Computed values

Within PET-OMat-S (machine-learned potential), MoP in P-6m2 (+3% biaxial strain in the (11-20) plane) (remark: without LO-TO splitting) is found to have a highest-frequency Γ mode without LO–TO splitting of 373 cm-1. Measurements on unstrained MoP (P-6m2) find a highest zone-centre phonon of 409 cm⁻¹ (single crystal, Raman at room temperature).
CoC2N2S2 in C2/m, #12 (at 0.5 GPa) was studied in rVV10 (remark: doubtful), where its lowest zone-centre optic mode frequency (negative when imaginary) equals 59.63 cm-1.
Within DFT (LDA), BaPdO3 in Pm-3m (remark: doubtful: it includes the strain energy of another functional's geometry) is found to have a ΔH_f of -1.64 eV atom⁻¹.
Within HSE06+D3(BJ), TaPtS3Se in P3m1, #156 is found to have a V/N of 18.5 Å³/atom.
Ir2Rh2Cu in Cm, #8 (at 20 GPa) was studied in r2SCAN+SOC, where its density of states within about 0.2 eV of the Fermi energy equals 0.883 states/eV per atom.
InNi2Sn in P4/mmm, #123 was studied in r2SCAN+rVV10, where its density of states within about 0.2 eV of the Fermi energy equals 0.313 states/eV per atom and its mean magnitude of the group velocity on the Fermi surface equals 7.791 10⁵ m/s.
Within DFT (r2SCAN), Nb2MoIn9 in Fmmm, #69 is found to have a crystal density of 8.851 g cm⁻³, a mean nearest-neighbour distance of 2.948 Å, a cell parameter a of 5.914 Å, a cell parameter along the b axis of 9.411 Å, a c-axis lattice parameter of 17.73 Å and an average bond length from Mo to its 12 closest atoms of 3.078 Å.
molybdenum(IV) sulfide in R-3m, #166 (on the lattice of HfS2) was studied in HISS, where its net magnetization equals 0.67 μB per atom.
Within hybrid DFT (HSE06), NiCu in Pmma, #51 (on the lattice of PtCu) is found to have a net magnetization of 0.48 μB per atom.
Within DFT-PBEsol, Sr2Ga3Al in Cm is found to have a mean first-shell distance at the Ga site of 3.024 Å.
Within HISS, Pt3Al in P-6m2, #187 is found to have a theoretical band gap of 0.00 eV.
silver aluminum diselenide in P3m1, #156 was studied in MACE-MPA-0+D3(BJ) (machine-learned potential), where its V/N equals 21.0 Å³/atom. When AgAlSe2 (I-42d) is measured, the volume is 23.83 Å³/atom (diffraction).
KIrS2 in R-3m, #166 was studied in MS-B86bl, where its V/N equals 24.2 Å³/atom.
SrScAg5 in I-4m2 was studied in DFT (r2SCAN), where its density of states within about 0.2 eV of the Fermi energy equals 0.529 states/eV per atom.
Within DFT-PBEsol, Cs2Al2Sb2S in C2/m, #12 (remark: doubtful) is found to have a ⟨ε_∞⟩ of 7.320 and a directionally averaged long-wavelength refractive index of 2.705.
Within rVV10, ordered GaSbTe2.5Se0.5 in Cm, #8 is found to have a lowest zone-centre optic mode frequency (negative when imaginary) of 15.75 cm-1.
TaInF6 in Fm-3m was studied in DFT-PBEsol, where its ΔH_f equals -2.89 eV atom⁻¹.
Within mBEEF, ScZrW4 in F-43m is found to have a V/N of 17.9 Å³/atom.
YAuSe2 in R-3m was studied in MACE-MPA-0 (machine-learned potential), where its C44 equals 3.57 GPa and its Poisson's ratio (Voigt–Reuss–Hill average) equals 0.401.
Cu2HgZrSe2Te2 in Fmm2, #42 (+2% biaxial strain in the (100) plane, other dimensions held) was studied in DFT-PBEsol, where its E_strained − E_unstrained equals 8.267 meV atom⁻¹ and its average in-plane stress (tensile positive) equals 2.405 GPa.
Within DFT (LDA), Al6P5As in C222, #21 (at 2 GPa) is found to have a theoretical band gap of 1.34 eV.
PbMgSSe in P63mc, #186 (at 1 GPa) was studied in RS-DDH, where its theoretical lowest direct bandgap equals 2.829 eV.
Within DFT (LDA), δ-Pd2Al3 is found to have a ΔH_f of -0.82 eV atom⁻¹.
Within DFT (LDA), SrScAl2 in Amm2, #38 is found to have a ΔH_f of -0.22 eV atom⁻¹.